First-principles data

r²SCAN run on Dy3Ga5O12 (space group Ia-3d), geometry optimized at the r²SCAN-D4 level finished: electronic permittivity = 3.85
HSE06 run on KInS2 (space group C2/c), on the r2SCAN+rVV10 structure finished: calculated least direct gap = 3.24 eV
B3LYP run on K2NiF4-type Ba2ZrS4 finished: calculated least direct gap = 2.09 eV
r²SCANh run on low-temperature argyrodite Ag8SnSe6, single point on the r2SCAN geometry (remark: it relaxed far from the starting structure) finished: calculated least direct gap = 0.89 eV; vs lab value: band gap 0.82 eV
r²SCANh run on alpha-Na2B4O7 (space group P-1) finished: formation energy = -2.55 eV per atom; vs lab value: formation enthalpy -3284.9 kJ/mol (triclinic, 298 K)
r²SCAN+rVV10, corrected for spin-orbit coupling run on double perovskite Ba2YbTaO6 finished: calculated band gap = 0.68 eV
rVV10 run on Cs2W3O9(TeO3) (space group P63) finished: bulk modulus = 60 GPa
PET-OMat (a learned potential that was trained on PBE), at its own relaxed structure and not DFT's run on Rh2Si (space group Pnma) finished: formation energy = -0.73 eV per atom